DFT results

According to DFT (r2SCAN), InGaPAs (space group R3m, No. 160) (uniaxial [0001] strain of +1.5%, laterally clamped) has a theoretical band gap of 0.19 eV.
According to DFT-PBE, YPtBi (space group F$\bar{4}$3m, No. 216) (ε$_{biax}$ = -3% in the (111) plane) has a theoretical band gap of 0.00 eV.
According to DFT-PBE, ordered Ge$_{1.5}$Si$_{1.5}$N$_4$ (space group Pm, No. 6) (+3% biaxial strain parallel to (100), zero out-of-plane strain) has a theoretical band gap of 2.27 eV.
According to DFT (LDA), Mo$_3$Co (space group Cmmm, No. 65) has a theoretical band gap of 0.00 eV.
At the optB88-vdW level, ScGa$_3$Al$_2$N$_6$ (space group Cm, No. 8) (-0.75% strain applied along the [100] axis) shows a theoretical band gap of 2.76 eV.
According to rSCAN, TaSi2CGe2 (space group P3m1) (-4.5% biaxial strain in the (0001) plane, other dimensions held) has a theoretical band gap of 0.00 eV.
According to PBE0, Sr$_2$TiSnO$_6$ (space group I4/m, No. 87) has a theoretical band gap of 5.45 eV.
According to DFT-PBEsol, HgAsSe2 (space group R-3m) has a theoretical band gap of 0.00 eV.
According to DFT (LDA), YSc$_2$N$_3$ (space group Cmcm, No. 63) (-0.75% strain applied along the [010] axis) has a theoretical band gap of 0.41 eV.
According to hybrid DFT (HSE06), In$_6$PAs$_4$Sb (space group R3, No. 146) has a theoretical band gap of 0.30 eV.
According to HSE06@PBE, Y$_2$InGaO$_6$ (space group P$\bar{6}$m2, No. 187) (at a pressure of 4 GPa) has a theoretical band gap of 4.06 eV.
According to GW (G0W0@PBEsol), LaYAl2O6 (space group R32) has a theoretical band gap of 6.92 eV.
According to DFT (r2SCAN), Sr2ZrSnO6 (space group P4/mcc) has a theoretical band gap of 4.11 eV.
At the HSE06@PBE level, Ca2NF (space group P-3m1) shows a theoretical band gap of 2.55 eV.
At the DFT (r2SCAN) level, Bi$_4$PO$_4$I (space group C2/m, No. 12) shows a theoretical band gap of 0.75 eV.
According to DFT (r2SCAN), ZrNbCN (space group P4mm) has a theoretical band gap of 0.00 eV.
According to GW (G0W0@PBE), NaCu$_3$O$_2$ (space group R$\bar{3}$m, No. 166) (at a pressure of 5 GPa) has a theoretical band gap of 2.56 eV.
According to DFT-PBE, orthorhombic ordered Ba0.5Sr0.5HfO3 (space group Pmm2, no. 25) (uniaxial ε_[001] = +3.6%, ε⊥ = 0) has a theoretical band gap of 3.62 eV.
At the DFT-PBEsol level, In$_4$Ga$_3$AlN$_8$ (space group P3m1, No. 156) shows a theoretical band gap of 0.00 eV.
At the DFT (r2SCAN) level, NbTaC2 (space group P4/mmm) (on the lattice of ZrTaC2) shows a theoretical band gap of 0.00 eV.
At the HSE06@PBE level, ordered In$_{0.5}$Ga$_{1.5}$O$_3$ (space group Cm, No. 8) (ε$_{biax}$ = -0.8% in the (100) plane) shows a theoretical band gap of 3.21 eV. Experiment gives In0.5Ga1.5O3 (alloy, monoclinic beta-Ga2O3 type (dominant), C2/m) a band gap of 4.55 eV (film).
At the HSE06@PBE level, WO$_3$ (space group Cmcm, No. 63) ([001], [100] shear strain component = +1.5%) shows a theoretical band gap of 2.95 eV. As measured, unstrained WO3 (monoclinic, P21/c) has a band gap of 2.8 eV.
At the PBE+SOC level, VNbN2 (space group P3m1) (at 1.5 GPa) shows a theoretical band gap of 0.00 eV.
According to DFT-PBEsol, ordered W$_{0.5}$Mo$_{0.5}$O$_3$ (space group Amm2, No. 38) (at a pressure of 4.5 GPa) has a theoretical band gap of 1.26 eV.